Formula, Symmetry, Method, Remark, Bulk modulus B0 [GPa], expt.
Zn₃Ag₂Rh, P4/mmm, DFT (PBEsol), -, 130, -
Ir₃V₂Mg, P4/mmm, DFT (PBEsol), -, 216, -
Al₃InP₂Sb₂, Cm, DFT (PBEsol), -, 62, -
IrCaB, C2/m, PET-OMAD-S (machine-learned potential), doubtful, 109, -
InHf₄MgN₂, P6̄m2, PET-OMat-S (machine-learned potential), -, 119, -
SnCu₂Tl₂Se₄, Fmm2, DFT (PBEsol), -, 37, -
GeTe, P2₁, MACE-MPA-0+D3(BJ) (machine-learned potential), doubtful: this method may have relaxed the cell to another structure than the given one, 26, GeTe (R3m): bulk modulus 35 GPa (synchrotron powder XRD in a diamond anvil cell)
Co₂Ir₃W, C2/m, SevenNet-l3i5 (machine-learned potential), -, 281, -